DFT results

With PET-MAD-S 1.6 (machine-learned potential), we obtain for CaHfP (space group P4/nmm) a shear modulus (Hill average) of 55.81 GPa, a Young's modulus (Hill average) of 136.2 GPa, an elastic constant C11 of 148.6 GPa, an elastic constant C12 of 73.81 GPa, an elastic constant C13 of 38.45 GPa and an elastic constant C33 of 137.2 GPa.
With OFR2, we obtain for Ba2MgAu (space group Amm2) a density of states within about 0.2 eV of the Fermi level of 0.754 states/eV per atom and a mean Fermi velocity of 3.438 10⁵ m/s.
With hybrid DFT (HSE06), we obtain for VSb2 (vanadium diantimonide) (space group I4/mcm) (biaxially strained by -3% in the (110) plane, cell otherwise fixed) a calculated band gap of 0.00 eV.
With DFT (PBEsol), we obtain for Zr3Ti3Sn2P (space group P-62m) (remark: without LO-TO splitting) a top optical phonon of 409 cm⁻¹.
Calculations on Ba4Se3Te (space group Pmmm) with DFT (r2SCAN) (remark: without LO-TO splitting) yield a top optical phonon of 134 cm⁻¹.
Calculations on RuCuAl2 (space group R3m) with HISS yield a density of states within about 0.2 eV of the Fermi level of 0.283 states/eV per atom.
Calculations on TiRuNiAl (space group F-43m) with RPA@PBEsol (remark: doubtful: it includes the strain energy of another functional's geometry) yield an energy of formation of -0.66 eV per atom.
Calculations on Fr2CsK3I6 (space group C2/m) with hybrid DFT (HSE06) yield a calculated band gap of 4.66 eV.
Calculations on Ag2SnGeBr6 (space group R3) with DFT (LDA) (remark: doubtful) yield a hole mass (harmonic mean over directions) of 1.434 m_e.
With DFT (PBEsol), we obtain for Pd5Ge2Si3 (space group P4/mmm) a density of states within about 0.2 eV of the Fermi level of 0.433 states/eV per atom.
With DFT (r2SCAN), we obtain for Rb2ZnSnTe4 (space group I-42m) (lattice fixed to that of Rb2ZnGeTe4) (remark: without LO-TO splitting) a top optical phonon of 204 cm⁻¹.
Calculations on Y3InS (space group Pm-3m) with hybrid DFT (HSE06) yield a calculated band gap of 0.00 eV.
With DFT (PBEsol), we obtain for LaO2 (space group Immm) a volume of 16.1 Å³ per atom.
Calculations on Mg3SSe2 (space group Immm) with PET-MAD-S 1.6 (machine-learned potential) yield a mean lattice thermal conductivity at 300 K of 5.490 W/(m K) and a mean lattice thermal conductivity at 300 K with a single isotope of each element of 5.591 W/(m K).
With DFT (LDA), we obtain for NbPt2 (space group Immm) a density of states within about 0.2 eV of the Fermi level of 0.550 states/eV per atom and a mean Fermi velocity of 6.118 10⁵ m/s.
Calculations on GaAl4N5 (space group I4/m) (uniaxially strained by +1.5% along [001]) with G0W0+BSE yield a refractive index at 589 nm with excitons of 2.338.
With DFT (r2SCAN), we obtain for MgZrN2 (space group I4_1/amd) a lowest optical phonon at the zone centre (negative if imaginary) of 175.8 cm⁻¹.
With PET-OMAD-S (machine-learned potential), we obtain for wurtzite zinc(II) oxide (space group P6_3mc) (under biaxial strain of -2% in the (10-10) plane) (remark: without LO-TO splitting) a top optical phonon of 530 cm⁻¹. In the lab, ZnO (P63mc) shows a highest zone-centre phonon of 552 cm⁻¹ (the silent B1 mode, at 10 K, by inelastic neutron scattering, on a single crystal).
With DFT (PBEsol), we obtain for LaCo2Al2B (space group P4/mmm) an elastic constant C13 of 69.54 GPa, an elastic constant C33 of 193.8 GPa, an elastic constant C44 of 94.14 GPa, a largest spin moment on one atom of 0.527 μB, a Poisson's ratio (Hill average) of 0.238 and a longitudinal speed of sound in a polycrystal of 6.178 km/s.
With DFT (r2SCAN), we obtain for MoCo (space group P4/mmm) (lattice fixed to that of MoIr) a density of states within about 0.2 eV of the Fermi level of 1.016 states/eV per atom, a mean Fermi velocity of 4.513 10⁵ m/s, a spin polarisation near the Fermi level of -1.20 % and a largest spin moment on one atom of 1.788 μB.
With DFT (r2SCAN), we obtain for AgIn3As2S2 (space group P-4m2) (1.5 GPa) a lowest optical phonon at the zone centre (negative if imaginary) of 29.98 cm⁻¹.
With DFT (PBEsol), we obtain for BaPtGe3 (space group I4mm) a density of states within about 0.2 eV of the Fermi level of 0.331 states/eV per atom.
With PBEsol+SOC, we obtain for FeNi7 (space group Fm-3m) a net moment of 0.87 μB per atom.
Calculations on Ca2InPN4 (space group Pmn2_1) with DFT (r2SCAN) yield an energy of formation of -0.86 eV per atom.